When CrSi2 in Fddd, no. 70 (under biaxial strain of +2% in the (001) plane) is calculated with PBEsol, the average volume per atom is 11.8 A^3/atom. In experiments on unstrained CrSi2 (P6422), the volume is 12.02 Å³/atom (diffraction).
When RhSrSi in P4/nmm, no. 129 is calculated with r²SCAN, the average volume per atom is 24.7 A^3/atom.
When WZr2 in C2/m, no. 12 is calculated with PBEsol, the average volume per atom is 19.7 A^3/atom.
We ran PBEsol on PbNaCl3 in Pm, no. 6 and found that its average volume per atom is 33.5 A^3/atom.
When ZrHfGe2O8 in Cm, no. 8 (under 10 GPa pressure) is calculated with HSE06, the average volume per atom is 11.6 A^3/atom.
When Rb3Sc2AlSb3H3 in R3 is calculated with r²SCAN, the average volume per atom is 29.9 A^3/atom.
We ran PBE0 on In2O3 in C2/m, no. 12 ([100] axis strained uniaxially by +1.5%) and found that its average volume per atom is 12.2 A^3/atom. As measured, unstrained In2O3 (R-3c) has a volume of 12.61 Å³/atom (diffraction).
When LuTaO4 in I41/a is calculated with r²SCAN, the average volume per atom is 11.9 A^3/atom. Measurements on LuTaO4 (P2/c) find a volume of 11.92 Å³/atom (diffraction).
When Zn4MgSe3Te2 in R3m, no. 160 (under biaxial strain of -1% in the (0001) plane) is calculated with r²SCAN, the average volume per atom is 25.5 A^3/atom.
We ran LDA on PbClBr in P3m1, no. 156 and found that its average volume per atom is 30.6 A^3/atom.
When SnNi in P63/mmc, no. 194 is calculated with LDA, the average volume per atom is 16.2 A^3/atom. In experiments on it, the volume is 18.18 Å³/atom (diffraction).
We ran r2SCAN-L on PtSi4C4Sn in P3m1 and found that its average volume per atom is 12.8 A^3/atom.
We ran HSE06 on TaNb3C4 in Pm-3m and found that its average volume per atom is 11.0 A^3/atom.
When LaYSbN2 in I4mm is calculated with PBEsol, the average volume per atom is 20.4 A^3/atom.
When kesterite-type SnZnCu2S4 ([001] axis strained uniaxially by +3%) is calculated with WC, the average volume per atom is 20.0 A^3/atom. Measurements on unstrained SnZnCu2S4 (I-4) find a volume of 20.02 Å³/atom (293 K, diffraction).
When Al3NP2 in P3m1 (at 5 GPa) is calculated with optB88-vdW, the average volume per atom is 16.7 A^3/atom.
When Sr3As2P in P-62m is calculated with r²SCAN, the average volume per atom is 30.1 A^3/atom.
We ran PBEsol on Al2GaBN4 in I-42m, no. 121 (under biaxial strain of -1% in the (001) plane) and found that its average volume per atom is 9.3 A^3/atom.
We ran MACE-MPA-0 (machine-learned potential) on Rh2HfSc2 in P-3m1, no. 164 and found that its average volume per atom is 20.0 A^3/atom.
When Al5GaP6 in P-4m2, no. 115 is calculated with r2SCAN+rVV10, the average volume per atom is 20.3 A^3/atom.
We ran SevenNet-0 (machine-learned potential) on IrLaGe3 in I4mm, no. 107 and found that its average volume per atom is 20.4 A^3/atom.
When GaIn3TeS3 in Pm, no. 6 (under biaxial strain of +1% in the (001) plane) is calculated with PBEsol, the average volume per atom is 24.8 A^3/atom.
When BCl3 in P63/m, no. 176 (under 1 GPa pressure) is calculated with rVV10, the average volume per atom is 22.7 A^3/atom. As measured, BCl3 (P63/m) at ambient pressure has a volume of 26.21 Å³/atom (diffraction).
We ran r²SCAN on Ba2NF in R-3m, no. 166 (under biaxial strain of +2.4% in the (0001) plane) and found that its average volume per atom is 23.5 A^3/atom.
We ran HISS on L21 InAu2Hf and found that its average volume per atom is 19.0 A^3/atom. Experimentally, it has a volume of 17.28 Å³/atom (diffraction).
We ran WC on Zn2AuHf in Fm-3m, no. 225 and found that its average volume per atom is 16.1 A^3/atom.
When AuNaF2 in P63/mmc, no. 194 is calculated with r²SCAN, the average volume per atom is 13.0 A^3/atom.
We ran rigid-ion Morse (force field) on rhombohedral TiBaO3 (remark: doubtful) and found that its average volume per atom is 12.8 A^3/atom. In the lab, it shows a volume of 12.84 Å³/atom (diffraction).
When Al2MgSe4 in I-42m, no. 121 is calculated with r²SCAN, the average volume per atom is 25.3 A^3/atom.
We ran PET-OMAD-S (machine-learned potential) on Zr2O in P-3m1, no. 164 and found that its average volume per atom is 15.6 A^3/atom.
When TaIrSn in F-43m is calculated with PBEsol, the average volume per atom is 19.5 A^3/atom.
When ordered WS1.5Te0.5 in P3m1, no. 156 ([11-20] axis strained uniaxially by +2%) is calculated with r2SCAN+D3(BJ), the average volume per atom is 19.8 A^3/atom.